DFT results

Calculations on a silver-on-lead substitution in B1 PbS (on 1 of 16 sublattice sites) with rVV10 (remark: doubtful) yield a substitution energy E_sub of 1.48 eV.
Calculations on a vanadium-on-silicon substitution in tetragonal SiS2 (space group I-42d) (on 1 of 8 sublattice sites) with DFT (PBEsol) yield a total magnetic moment per cell of 1 Bohr magnetons and a highest spin moment of any atom of 0.899 Bohr magnetons.
With hybrid DFT (HSE06), we obtain for a two-dimensional (2D) nanosheet of ZnPSeS2 an electron affinity (EA) of 3.51 eV.
Calculations on a neutral O vacancy (site 4 of 6) in CdZnO2 (space group P3m1) (36-atom cell, from the pure elements) with DFT (r2SCAN) yield a ΔEf of 4.25 eV.
Calculations on Cd3Zn3S4Se2 (space group C2) with DFT (PBEsol) yield a mean atomic volume of 22.8 Å^3/atom.
With DFT (r2SCAN), we obtain for a (101)-oriented Ti2Ni surface (space group I4/mmm) (t_film = 14.2 Å) a N(E) within ~0.2 eV of EF of 0.880 states/eV per atom.
With hybrid DFT (HSE06), we obtain for Hf3Co2Zn3 (space group P31m) a N(E) within ~0.4 eV of EF of 0.508 states/eV per atom.
Calculations on a (110)-oriented ordered W0.1Mo0.9 surface (space group P4/mmm) (t_film = 8.9 Å) with PET-OMat-S (machine-learned potential) yield a surface energy of 2.82 J/m2.
With DFT (r2SCAN), we obtain for a gold-on-nickel substitution (site 2 of 2) in CoNi3Al4 (space group Pmmm) (on 1 of 12 sublattice sites) a lattice constant b of 4.064 Å, a length of lattice vector c of 8.145 Å and an average bond length at the dopant site (8 nearest neighbors) of 2.601 Å.
With hybrid DFT (HSE06), we obtain for a (001)-oriented ScNbB3 surface (space group Cmcm) (t_film = 10.9 Å) a N(E) within ~0.2 eV of EF of 0.292 states/eV per atom.
Calculations on a sheet of Bi2Se2Te (space group R3m) (3 layers) with GW (G₀W₀@PBEsol) yield a calculated smallest valence-to-conduction band gap at the same k-point of 0.383 eV. In experiments on bulk Bi2Se2Te (alloy, R-3m), the band gap is 0.25 eV (ARPES at 10-80 K).
With PET-OMat-S (machine-learned potential), we obtain for Ca2PdIn (space group P4/mmm) (remark: doubtful: it relaxed to a cell whose proportions differ from the given one's by over 8%) an elastic stiffness constant C44 of 20.65 GPa, a VRH Poisson's ratio of 0.291, a polycrystalline longitudinal sound velocity of 3.751 km s⁻¹, a shear sound speed (polycrystalline) of 2.035 km s⁻¹ and an elastic-constant Debye temperature TD of 230.3 K.
Calculations on a germanium-on-tellurium substitution in cubic ZnTe (on 1 of 16 sublattice sites) with DD-RSH-CAM yield a calculated max. energy gap near EF of 1.847 eV and a calculated energy of the lowest unoccupied state relative to the highest occupied state of 0.000 eV. Experiment gives undoped ZnTe (F-43m) a band gap of 2.26 eV.
With SOGGA, we obtain for a (10-10)-oriented BaMgCu2 surface (space group P6_3/mmc) (t_film = 7.8 Å) an electron work function of 2.95 eV.
Calculations on a (100)-oriented CaGa2Al2 surface (space group P4/nmm) (t_film = 6.4 Å) with DFT (PBEsol) yield a surface energy of 0.89 J/m2.
Calculations on TaMnNi6 (space group P4/mmm) with MACE-MPA-0 (machine-learned potential) yield an elastic stiffness constant C44 of 128.1 GPa, a highest Gamma-point phonon wavenumber of the calculated cell of 271.0 cm^-1, a VRH Poisson's ratio of 0.305, a polycrystalline longitudinal sound velocity of 5.832 km s⁻¹, a shear sound speed (polycrystalline) of 3.088 km s⁻¹ and an elastic-constant Debye temperature TD of 449.2 K.
With HSE06+D3(BJ), we obtain for an arsenic-on-sulfur substitution (next to 3 Mo) in TaMoSSe3 (space group P3m1) (on 1 of 6 sublattice sites) a substitution energy E_sub of 1.97 eV.
Calculations on Ga2Al3SbP4 (space group Cm) with hybrid DFT (HSE06) yield a calculated energy band gap of 1.41 eV.
Calculations on chalcopyrite CuGaTe2 (space group I-42d) with hybrid DFT (HSE06) yield a calculated max. energy gap near EF of 1.403 eV and a calculated energy of the lowest unoccupied state relative to the highest occupied state of 1.403 eV. As measured, CuGaTe2 (I-42d) has a band gap of 1.18 eV (chalcopyrite).
With hybrid DFT (HSE06), we obtain for Ba3Ir4Ge16 (space group Fmmm) a N(E) within ~0.4 eV of EF of 0.358 states/eV per atom.
With B3LYP, we obtain for BaCe2ZnS5 (space group I4/mcm) a calculated energy of the lowest unoccupied state relative to the highest occupied state of 1.990 eV and a highest spin moment of any atom of 0.978 Bohr magnetons.
With hybrid DFT (HSE06), we obtain for a (111)-oriented Rb2ReCl6 surface (space group Fm-3m) (t_film = 23.0 Å) (remark: not the ground state) a calculated energy band gap of 2.97 eV.
Calculations on Sb substituting for Sn in Pb5Sn2Se7 (space group P-1) (1 in 4) with PET-OMat-S (machine-learned potential) yield a substitution energy E_sub of 0.73 eV.
With DFT (PBEsol), we obtain for a neutral vacancy on the palladium sublattice (4-fold site) in CaPd2Zn2 (space group I4/mmm) (30-atom host supercell) a N(E) within ~0.4 eV of EF of 0.359 states/eV per atom.